Computed values

PbBiO2Cl (space group No. 63) / r²SCANh / volume: 19.6 Å³ per atom [measured: volume 19.49 Å³/atom (diffraction)]
rock-salt CaS / LDA / electronic permittivity: 5.40
C40 CrSi2 (space group No. 180) / B3LYP / lattice constant a: 4.408 Å / lattice constant c: 6.337 Å [measured: a = 4.431 Å (C40 type, 298 K)]
spinel CdIn2O4 (space group Fd-3m), on the r2SCAN structure / CAM-B3LYP / calculated least direct gap: 5.57 eV
AuTeI (space group No. 14) / r²SCAN / lattice constant a: 7.655 Å / lattice constant b: 7.823 Å / lattice constant c: 7.340 Å / cell angle β: 105.94 degrees [measured: a = 7.313, b = 7.624, c = 7.255 Å (crystal structure determination, on the paper's own axes)]
VMoO5 (space group No. 85) / r²SCAN+rVV10 / lattice constant a: 6.546 Å / lattice constant c: 4.159 Å [measured: a = 6.608 Å]
perovskite KMgF3 / GGA-PBE / isotropic shear modulus: 42.7 GPa / isotropic Young's modulus: 105 GPa / isotropic Poisson's ratio: 0.235 / elastic constant C11: 121 GPa / elastic constant C12: 38.7 GPa / elastic constant C13: 38.7 GPa [measured: shear modulus 47 GPa (cubic perovskite), Poisson's ratio 0.233 (perovskite, single crystal, 293 K, Hill average of single-crystal constants, ultrasonic pulse), C11 138 GPa, C12 43.6 GPa]
Na2B8O13 (space group P21/c) / B3LYP / volume: 11.2 Å³ per atom [measured: volume 10.60 Å³/atom (diffraction)]
cotunnite-type BaBr2 / PBE+D3 / volume: 33.6 Å³ per atom [measured: volume 33.90 Å³/atom (diffraction)]
B2 CoAl (space group No. 221) / r²SCAN0 (remark: in its own antiferromagnetic order) / net moment: 0.00 μB per atom
Th3P4-type Zr3N4 / SCAN / energy of formation: -1.76 eV per atom
ceria (CeO2) (space group No. 225), r2SCAN-optimized structure / r²SCAN with independent particles and r²SCAN's gap, at long wavelengths / refractive index: 2.64 / birefringence: 0.000 [measured: refractive index 2.1 (fluorite, visible)]
Ba2BiFeS5 (space group No. 62) / PBE+D3 / energy of formation: -1.26 eV per atom
Ca3Fe2Si3O12 (space group No. 230) / revTPSS / calculated least direct gap: 1.33 eV
CaB6 (space group Pm-3m) / rev-vdW-DF2 / isotropic shear modulus: 84.4 GPa / isotropic Young's modulus: 214 GPa / isotropic Poisson's ratio: 0.267 / elastic constant C11: 440 GPa / elastic constant C12: 9.5 GPa / elastic constant C13: 9.5 GPa [measured: Young's modulus 451 GPa (CaB6 type)]
Laves phase CsBi2 (space group Fd-3m) / AM05 / longitudinal speed of sound: 2.38 km/s / transverse speed of sound: 1.21 km/s / Debye temperature: 120 K [measured: Debye temperature 123 K (single crystal, calorimetric, low-temperature specific heat)]
CsCl-type TmCd (space group Pm-3m) / MS2 / isotropic shear modulus: 31.3 GPa / isotropic Young's modulus: 81.6 GPa / isotropic Poisson's ratio: 0.302 / elastic constant C11: 88.3 GPa / elastic constant C12: 59.0 GPa / elastic constant C13: 59.0 GPa
zinc-blende AlP (space group No. 216) / r²SCAN / elastic constant C33: 137 GPa / elastic constant C44: 66.8 GPa / elastic constant C66: 66.8 GPa
Co2TiSi (space group Fm-3m) / r²SCAN+D3 / net moment: 0.50 μB per atom [measured: saturation moment per atom 0.49 μB (L2_1)]
WAl4 (space group Cm) / vdW-DF-cx / lattice constant a: 5.256 Å / lattice constant b: 17.729 Å / lattice constant c: 5.217 Å / cell angle β: 100.00 degrees
α-Li2IrO3 (space group No. 12) / optB86b-vdW (remark: the same as without the splitting, since it is a metal in optB86b-vdW) / highest phonon at Γ with LO-TO splitting: 596 cm⁻¹
MgFe2O4 (space group No. 74) / LAK / spin moment of Fe: 3.90 μB [measured: MgFe2O4 (spinel, Fd-3m): ordered moment 2.48 μB (for Fe, Fe3+ on octahedral B site, 14 mol% Mg on A sites, neutron diffraction)]
CeCo3B2 (space group No. 191) / GGA-PBEsol / net moment: 0.00 μB per atom
Na3Sn2ClF6 (space group No. 167) / BEEF-vdW / energy of formation: -2.52 eV per atom
orthorhombic perovskite LaInO3 / LDA / energy of formation: -2.82 eV per atom
TiAl3-type TaPd3 / PBE0 / volume: 15.1 Å³ per atom [measured: volume 15.01 Å³/atom (diffraction)]
Tl3AsSe3 (space group No. 160) / r²SCAN0 / bulk modulus: 18 GPa
Fe2(SeO3)3 (space group No. 176) / r²SCAN+U / volume: 14.4 Å³ per atom [measured: volume 14.04 Å³/atom (293 K, diffraction)]
GdRh2Si2 (space group No. 139) / rVV10 / spin moment of Gd: 7.01 μB
orthorhombic BaI2 (space group No. 62) / GGA-PBE / volume: 44.0 Å³ per atom [measured: volume 42.18 Å³/atom (diffraction)]
Cs2TeI6 (space group Fm-3m) / B3LYP / energy of formation: -0.89 eV per atom
InBr3 (space group No. 12) / GGA-PBEsol / lattice constant a: 6.767 Å / lattice constant b: 11.716 Å / lattice constant c: 6.926 Å / cell angle β: 107.95 degrees [measured: a = 6.646, b = 11.641, c = 6.633 Å (diffraction, on the paper's own axes)]